r2SCAN+rVV10 predicts that ScNiCuAl (P-3m1) has a volume of 15 Å³/atom.
SCAN predicts that Sr2ScAuO6 (Fm-3m) has a volume of 13 Å³/atom.
DFT (r2SCAN) predicts that HfW4Si3C8 (P3m1) has a volume of 12 Å³/atom.
rev-vdW-DF2 predicts that SnPbSeTe (P4/nmm) has a volume of 31 Å³/atom.
SevenNet-0 (machine-learned potential) gives MgGeZnSe3 (P3m1) (at 0.5 GPa) a volume of 23 Å³/atom.
DFT (r2SCAN) gives Ti5Ga (Cmmm) a volume of 17 Å³/atom.
DFT (LDA) predicts that MnFe2Si3 (Cmmm) has a volume of 13 Å³/atom.
DFT (r2SCAN) gives Ni2Se3 (R-3) (-0.5% biaxial strain in the (0001) plane) a volume of 17 Å³/atom.
PET-OMat-S (machine-learned potential) predicts that Li2MnSnSe4 (I-4) (+1.5% biaxial strain in the (110) plane) has a volume of 26 Å³/atom.
DFT (r2SCAN) gives La2TiNiO6 (R-3) a volume of 12 Å³/atom.
DFT (r2SCAN) gives Rb2TeCl4Br2 (I4/mmm) (-1.6% uniaxial strain along [110]) a volume of 32 Å³/atom.
HSE06+D3(BJ) gives C10H8Br2Cl2P2Pt (P-1) a volume of 14 Å³/atom.
MACE-MPA-0 (machine-learned potential) gives Ir3Fe3Ni (Cmcm) a volume of 13 Å³/atom.
EAM (force field) predicts that FePt2Ni (P4/mmm) (-0.5% uniaxial strain along [100]) has a volume of 13 Å³/atom.
DFT (PBEsol) gives Rb2AgP (Cmcm) a volume of 30 Å³/atom.
MACE-MPA-0 (machine-learned potential) gives AgCd2GaO4 (Ama2) a volume of 16 Å³/atom.
DFT (r2SCAN) gives KRhF6 (R-3) (-2% biaxial strain in the (10-10) plane) a volume of 14 Å³/atom.
DFT (LDA) gives MgSbSe3 (R-3) a volume of 25 Å³/atom.
DFT (r2SCAN) gives LaV2Si2C (P4/mmm) a volume of 15 Å³/atom.
MACE-MPA-0 (machine-learned potential) predicts that Zr2MnRh (Cmmm) has a volume of 17 Å³/atom.
hybrid DFT (HSE06) predicts that silicon-III (-1.5% uniaxial strain along [110]) has a volume of 18 Å³/atom. When unstrained Si (Ia-3) is measured, the volume is 18.26 Å³/atom (diffraction).
PET-MAD-S 1.6 (machine-learned potential) gives cesium silver bismuth bromide double perovskite (at 3 GPa) a volume of 33 Å³/atom.
DFT (r2SCAN) gives Ni5TlAs (P4/mmm) a volume of 13 Å³/atom.
DFT (r2SCAN) gives CoAu5In2Bi2 (P3m1) a volume of 22 Å³/atom.